DFT results

Crystal	Symmetry	System	Method	Remark	Result	observed
hexagonal ThPtPb	P-62m, #189	-	PET-OMat-S (machine-learned potential)	without LO-TO splitting	highest zone-center phonon 129 cm⁻¹	-
orthorhombic SrCuPt	Imma, #74	-	DFT (PBEsol)	-	density 10.30 g/cm³; mean distance to the nearest neighbour 2.820 Å; lattice constant a 5.266 Å; lattice constant b 5.605 Å; lattice constant c 7.564 Å; mean distance from the Cu site to its 6 nearest neighbours 2.675 Å	-
tetragonal Ba3HfSn2O9	P4/mmm, #123	-	PW91	-	calculated smallest direct gap 1.641 eV	-
ScInAl2N4	P-42m	-	PET-OMAD-S+D3(BJ) (machine-learned potential)	-	bulk modulus 171 GPa	-
tetragonal MgLa2Ge2	P4/mbm, #127	-	DFT (PBEsol)	-	density of states within about 0.2 eV of the Fermi level 0.380 states/eV per atom	-
trigonal PbVCSn	P3m1, #156	-	DFT (PBEsol)	-	density of states within about 0.2 eV of the Fermi level 0.798 states/eV per atom; mean Fermi velocity 2.593 10⁵ m/s; spin polarisation near the Fermi level 39.83 %; largest spin moment on one atom 1.824 μB	-
hexagonal Co2AgCu	P-6m2, #187	-	EAM (force field)	without LO-TO splitting	highest zone-center phonon 270 cm⁻¹	-
monoclinic CrBiMoSb3	Pm, #6	+2.4% uniaxial strain parallel to [100]	DFT (PBEsol)	-	magnetic moment 0.60 μB per atom	-
orthorhombic WTiO4	Cmmm, #65	-0.5% uniaxial strain parallel to [001]	MACE-MPA-0 (machine-learned potential)	doubtful: it relaxed to a cell whose proportions differ from the given one's by over 8%	volume 11.5 Å³ per atom	-
monoclinic PdNiGe2	P21/m, #11	-	DFT (PBE)	-	density of states within about 0.2 eV of the Fermi level 0.358 states/eV per atom	-
orthorhombic HfTaSiGe	Pmm2, #25	-	PW91	doubtful: it includes the strain energy of another functional's geometry	formation energy -0.26 eV per atom	-
TiWO5	Pmn21	-1.6% biaxial strain in the (001) plane	DFT (PBE)	doubtful	hole mass (harmonic mean over directions) 2.653 m_e	-
rhombohedral Ga7NSb6	R3m, #160	-	PW91	doubtful: it includes the strain energy of another functional's geometry	formation energy -0.01 eV per atom	-
monoclinic AgCrHfS4	P2/m, #10	+0.8% uniaxial strain parallel to [100]	DFT (PBEsol)	-	magnetic moment 0.43 μB per atom	-
monoclinic TaNbN	Cm, #8	+0.8% biaxial strain parallel to (001)	DFT (PBEsol)	-	volume 13.3 Å³ per atom	-
bronze-phase titanium dioxide	-	-3% biaxial strain parallel to (001)	DFT (PBEsol)	-	volume 11.5 Å³ per atom	unstrained TiO2 (P42/mnm): volume = 10.40 Å³/atom (diffraction)
rhombohedral HfTiCN	R3m, #160	-	MACE-MPA-0 (machine-learned potential)	-	formation energy -1.39 eV per atom	-
cubic ZrNiGe	F-43m, #216	lattice parameters set to TiNiGe values	DFT (PBEsol)	-	mean distance to the nearest neighbour 2.421 Å; mean distance from the Zr site to its 4 nearest neighbours 2.421 Å	-
trigonal Y2InN3	P-3m1, #164	-1% uniaxial strain parallel to [0001]	DFT (PBE)	-	energy relative to the unstrained cell 1.295 meV/atom; uniaxial stress, positive in tension -2.747 GPa	-
rutile germanium dioxide	P42/mnm, #136	+2.4% biaxial strain parallel to (001)	PET-OMAD-S (machine-learned potential)	-	volume 9.7 Å³ per atom	unstrained GeO2 (P42/mnm): volume = 9.21 Å³/atom (diffraction)
Al2SeS	-	free-standing 2D crystal, lattice parameters set to Ga2SeS values	optB88-vdW	-	electron affinity 4.08 eV	-
ZnFeNiO4	Imma	-	DFT (PBE)	-	volume 10.1 Å³ per atom	-
trigonal HgZnSe2	P3m1, #156	at a pressure of 4.5 GPa	HSE06 hybrid DFT	-	calculated band gap 0.72 eV	-
orthorhombic FeNiB2	Amm2, #38	-	vdW-DF2	-	density of states within about 0.2 eV of the Fermi level 0.374 states/eV per atom; mean Fermi velocity 3.579 10⁵ m/s; spin polarisation near the Fermi level 12.62 %; largest spin moment on one atom 1.186 μB	-